| Crystal | Symmetry | Functional | Volume [Å³ per atom] | experiment |
|---|---|---|---|---|
| AgAl4Ni3 | Im-3m | r²SCAN | 12.8 | - |
| BaPdSi3 | I4mm | PBEsol | 19.3 | - |
| O6PdPtSr | P312 | SevenNet-0 (machine-learned potential) | 14.5 | - |
| Ag4NbPt | P2/m | PBEsol | 16.4 | - |
| In4GaB3Sb8 | P3m1 | r²SCAN | 27.6 | - |
| MnCu2Al Heusler alloy | Fm-3m | PBEsol | 12.5 | volume 13.17 Å³/atom (diffraction) |
| Ga2O4SSb2Se | I4mm | PBEsol | 15.8 | - |
| CaKP | P4/nmm | HSE06 | 31.5 | - |
| Br2Ni | P2_1/c | r²SCAN+rVV10 | 23.5 | Br2Ni (R-3m): volume 24.21 Å³/atom (diffraction) |
| As2SiSr | I-42d | PBEsol | 24.8 | - |
| CdCs4HgTe4 | I222 | r²SCAN | 46.7 | - |
| Ba4Mo2OS7 | C2/m | PET-MAD-S 1.6 (machine-learned potential) | 23.4 | - |
| UNi4Pt | R3m | MACE-MPA-0 (machine-learned potential) | 14.3 | - |
| ordered Cd0.25Hg0.75Se | P-43m | r²SCAN | 29.5 | - |
| Nb2Ni3Si | P63/mmc | r²SCAN | 12.8 | - |
| CrTiV2 | P4/mmm | PET-OMat-S (machine-learned potential) | 13.8 | - |
| Ca5Mg | P-6m2 | MEAM (force field) | 39.6 | - |
| Fe5CoPd3Pt | Pmm2 | EAM (force field) | 12.9 | - |
| Se4V5 | I4/m | PBEsol | 15.3 | - |
| FeNi2Pd8 | C2/m | PET-OMat-S (machine-learned potential) | 14.3 | - |
| Cs2GePbSnTe4 | Cm | SevenNet-l3i5 (machine-learned potential) | 40.4 | - |
| AgAs6AuCa4Cu8 | I-42m | r²SCAN | 17.7 | - |
| Pt3Si3Ti2Zr | P3m1 | PBEsol | 17.3 | - |
| Ag2GaAl4 | R-3m | SevenNet-0 (machine-learned potential) | 17.1 | - |
| CoRh4 | I4/m | r²SCAN | 13.3 | - |
| Al2Ga8IrRh | I422 | PBEsol | 16.3 | - |
| TbTi2Ga4 | I4/mmm | PBEsol | 17.1 | - |
| CoN | F-43m | LDA | 9.0 | - |
| Ag3Hg2In3Se8 | P-4 | PBEsol | 27.7 | - |
| Hg3MgSTe3 | Pm | MACE-MPA-0 (machine-learned potential) | 33.9 | - |
| Al2Ni4TiZr | P4/mmm | r²SCAN | 13.3 | - |
| Ca2AgCu2 | C2/c | r²SCAN | 21.2 | - |